Computed values

Formula; Space group; System; Theory; Result; experiment
orthorhombic strontium metaborate; Cccm; -; B3LYP; "calculated lowest direct bandgap 6.882 eV; Hill shear modulus 55.40 GPa; Hill-averaged Young's modulus 139.6 GPa; Voigt-Reuss-Hill Poisson ratio ν_VRH 0.260; speed of sound (longitudinal, polycrystalline) 6.777 km/s; speed of sound (shear waves, polycrystal) 3.859 km/s"; -
tetragonal Rb2Na2SeTe; P4mm; using the Cs2Na2SeTe cell parameters; r2SCAN0; calculated lowest direct bandgap 3.494 eV; -
orthorhombic LaBrI2; Cmcm; +3% (010) biaxial strain, out-of-plane dimension fixed; rVV10; calculated lowest direct bandgap 2.337 eV; -
monoclinic RbC2N2Br; C2/m; -; WC; calculated lowest direct bandgap 5.428 eV; -
triclinic InBrI2; P-1; -; DD-r2SCANH; calculated lowest direct bandgap 4.266 eV; -
rhombohedral Zn2AlBiO6; R3; (11-20) in-plane biaxial strain of -3%; PBE0; calculated lowest direct bandgap 3.314 eV; -
GaAl2N3; P-3m1; at 12 GPa; B3PW91; calculated lowest direct bandgap 6.259 eV; GaAl2N3 (alloy, P63mc): band gap 4.87 eV (film, optical transmittance and reflectance)
HgGa4P4S; R3m; -; HSE06 hybrid DFT; "calculated lowest direct bandgap 2.061 eV; hole eff. mass (directional harmonic avg.) 0.239 mₑ"; -
orthorhombic Na2PtS2; Immm; -; WC; calculated lowest direct bandgap 1.396 eV; -
GeSi9; I-4; -; TASK; calculated lowest direct bandgap 1.826 eV; -
BaSr2CaSe4; P2/m; -; HSE06 hybrid DFT; calculated lowest direct bandgap 2.973 eV; -
rhombohedral potassium niobate; R3m; -; HSE12; calculated lowest direct bandgap 5.308 eV; -
rhombohedral ZrHfC2; R3m; -; HSE06 hybrid DFT; calculated lowest direct bandgap 0.895 eV; -
B5N3PAs; Imm2; -; HSE06 hybrid DFT; calculated lowest direct bandgap 1.167 eV; -
orthorhombic HgMg3Te4; Amm2; -1% [001] uniaxial strain; HSE06 hybrid DFT; calculated lowest direct bandgap 1.731 eV; -
HfZrSnSe6; P312; -0.5% biaxial strain in the (0001) plane; B1WC; calculated lowest direct bandgap 1.030 eV; -